{"formula": "LiSiBO4", "sg": "I-4", "xc": "r2SCAN", "atomic volume [Å³/atom]": 9.4, "measured": "volume 9.29 Å³/atom (diffraction)"}
{"formula": "PbIBr", "sg": "#62", "xc": "r2SCAN+rVV10", "atomic volume [Å³/atom]": 33.6}
{"formula": "Nb₃P", "sg": "#82", "xc": "r2SCAN", "atomic volume [Å³/atom]": 16.5}
{"formula": "alpha-LiGaO2", "sg": "R-3m", "xc": "r2SCAN", "atomic volume [Å³/atom]": 8.8, "measured": "LiGaO2 (Pna21): volume 10.75 Å³/atom (diffraction)"}
{"formula": "ordered Ba₀.₅Ca₀.₅O₂", "sg": "#2", "xc": "r2SCAN", "atomic volume [Å³/atom]": 15.1}
{"formula": "Nowotny–Juza LiZnP", "xc": "r2SCAN", "atomic volume [Å³/atom]": 15.5, "measured": "volume 16.08 Å³/atom (diffraction)"}
{"formula": "ordered Ba₀.₅Sr₀.₅Te", "sg": "#166", "xc": "r2SCAN+rVV10", "atomic volume [Å³/atom]": 40.0}
{"formula": "Mg₂V₂O₇", "sg": "#15", "xc": "r2SCAN", "atomic volume [Å³/atom]": 13.3, "measured": "Mg2V2O7 (P-1): volume 12.13 Å³/atom (diffraction)"}